At the PBEsol level, ferroelectric LiNbO₃ (uniaxial strain ε = -3% along [112̄0]) shows a reciprocal of the direction-averaged inverse hole effective mass of 1.797 m0, an E_strain of 5.244 meV atom⁻¹ and a uniaxial stress σ (positive in tension) of -5.202 GPa.
At the r2SCAN level, ordered CdGe₀.₅Si₀.₅O₃ (R3) (remark: doubtful) shows a reciprocal of the direction-averaged inverse hole effective mass of 2.220 m0.
At the r2SCAN level, defect chalcopyrite CdAl₂S₄ (I4̄) ((110) biaxial strain, ε = +2.4%) (remark: doubtful) shows a reciprocal of the direction-averaged inverse hole effective mass of 1.579 m0.
At the PBEsol level, ordered AlP₀.₅Sb₀.₅ (P3m1) (remark: doubtful: the gap is so narrow that the bands may be inverted) shows a reciprocal of the direction-averaged inverse hole effective mass of 0.264 m0.
According to PBE, MgCdIn4Se8 (F-43m) has a reciprocal of the direction-averaged inverse hole effective mass of 0.892 m0.
At the PBEsol level, pyrite-type ZnSe2 (Pa-3) (-3% uniaxial strain along [110], other dimensions held) shows a reciprocal of the direction-averaged inverse hole effective mass of 0.331 m0, an E_strain of 7.412 meV atom⁻¹ and a uniaxial stress σ (positive in tension) of -3.887 GPa.
At the rev-vdW-DF2 level, YScInN₃ (I4mm) ((100) biaxial strain, ε = -2%) shows a reciprocal of the direction-averaged inverse hole effective mass of 0.402 m0.
According to PBE, HfZrGe2O8 (Pmmm) (-1% biaxial strain in the (001) plane) has a reciprocal of the direction-averaged inverse hole effective mass of 2.157 m0, an E_strain of 3.888 meV atom⁻¹ and a ⟨σ∥⟩ (tension positive) of -5.496 GPa.
At the PBEsol level, LaLuScAlO₆ (R3) shows a reciprocal of the direction-averaged inverse hole effective mass of 1.349 m0.
According to r2SCAN, a sheet of SnPtS₄ (εxx = +3%, other strain components zero, x ∥ shortest lattice vector) (remark: doubtful) has a reciprocal of the direction-averaged inverse hole effective mass of 0.516 m0.
At the r2SCAN level, Sn₃Si₂GeO₁₂ (P2) (at 10 GPa) (remark: doubtful) shows a reciprocal of the direction-averaged inverse hole effective mass of 5.747 m0.
According to revTPSS, ordered Ta₀.₅Nb₀.₅N (C2) (uniaxial ε_[100] = -3.6%, ε⊥ = 0) has a reciprocal of the direction-averaged inverse hole effective mass of 0.761 m0, an E_strain of 34.24 meV atom⁻¹ and a uniaxial stress σ (positive in tension) of -28.82 GPa.
At the PBEsol level, cubic perovskite CaTiO₃ (at 6 GPa) (remark: doubtful) shows a reciprocal of the direction-averaged inverse hole effective mass of 1.109 m0.
According to PBE, GeSi₂O₆ (C2) ((001) biaxial strain, ε = +1%) (remark: doubtful) has a reciprocal of the direction-averaged inverse hole effective mass of 3.506 m0.
According to PBEsol, YLuSe₂F₂ (R3̄m) ((0001) biaxial strain, ε = +0.8%) has a reciprocal of the direction-averaged inverse hole effective mass of 0.414 m0, an E_strain of 1.189 meV atom⁻¹ and a ⟨σ∥⟩ (tension positive) of 1.146 GPa.
According to rev-vdW-DF2, CsBiF4 (R-3m) (at 1.5 GPa) has a reciprocal of the direction-averaged inverse hole effective mass of 1.919 m0.
At the PBE+D3 level, Li8SiGeO8 (Amm2) (+1% uniaxial strain along [010], other dimensions held) shows a reciprocal of the direction-averaged inverse hole effective mass of 2.829 m0.
According to r2SCAN, CsRbHfCl₆ (F4̄3m) (remark: doubtful) has a reciprocal of the direction-averaged inverse hole effective mass of 2.198 m0.
At the PBEsol level, BaCaTi2O6 (Imm2) (remark: doubtful) shows a reciprocal of the direction-averaged inverse hole effective mass of 1.414 m0.
At the PBE+D3(BJ) level, ordered AlTe₀.₂₅Se₀.₂₅S₀.₅ (P3m1) (uniaxial ε_[112̄0] = +3%, ε⊥ = 0) shows a reciprocal of the direction-averaged inverse hole effective mass of 0.306 m0, an E_strain of 5.748 meV atom⁻¹ and a uniaxial stress σ (positive in tension) of 2.611 GPa.
At the PBE level, YGaAl₂N₄ (P3m1) shows a reciprocal of the direction-averaged inverse hole effective mass of 0.885 m0.
Experiment gives WS2 (single-layer 2H, P63/mmc) a hole mass of 0.45 m_e (monolayer, doped, 85 K, ARPES). At the LDA level, WS₂ (P6₃/mmc) (uniaxial strain ε = +0.75% along [11̄00]) shows a reciprocal of the direction-averaged inverse hole effective mass of 0.617 m0.
At the r2SCAN level, InGa5P6 (P3m1) (+3.6% shear strain between [1-100] and [11-20]) shows a reciprocal of the direction-averaged inverse hole effective mass of 0.341 m0, an E_strain of 4.517 meV atom⁻¹ and a shear stress σs of 1.886 GPa.
According to LDA, fluorite-type SnO₂ (lattice fixed to that of ZrO₂) has a reciprocal of the direction-averaged inverse hole effective mass of 1.051 m0.
According to PBE+D3(BJ), ordered GaP₀.₄As₀.₆ (R3m) has a reciprocal of the direction-averaged inverse hole effective mass of 0.129 m0.
According to PBE, antifluorite Li₂Se has a reciprocal of the direction-averaged inverse hole effective mass of 0.584 m0, a polycrystalline shear modulus in the Voigt-Reuss-Hill approximation of 26.44 GPa, an aggregate Young's modulus Y (VRH) of 62.98 GPa, an elastic constant C11 of 66.82 GPa and an elastic constant C12 of 17.50 GPa.
At the r2SCAN level, a sheet of In4TeSe2S shows a reciprocal of the direction-averaged inverse hole effective mass of 0.276 m0.
At the PBEsol level, a sheet of W₂MoS₄Se₂ (strained +4% along both in-plane axes) shows a reciprocal of the direction-averaged inverse hole effective mass of 1.558 m0, an E_strain of 45.05 meV atom⁻¹ and a mean in-plane 2D stress (positive = tensile) of 5.813 N/m.
According to r2SCAN+D3(BJ)-ATM, ordered Ge₁.₅Si₁.₅N₄ (Cc) ((100)-plane biaxial strain: +2%, cell clamped out of plane) (remark: doubtful) has a reciprocal of the direction-averaged inverse hole effective mass of 1.565 m0.
According to r2SCAN, a sheet of TiPt2S2Se4 has a reciprocal of the direction-averaged inverse hole effective mass of 0.346 m0.
According to r2SCAN, La2YAlO6 (P3m1) (remark: doubtful) has a reciprocal of the direction-averaged inverse hole effective mass of 4.746 m0.
At the r2SCAN level, Zn5S3SeTe (Imm2) (-1% biaxial strain in the (001) plane) (remark: doubtful) shows a reciprocal of the direction-averaged inverse hole effective mass of 0.474 m0.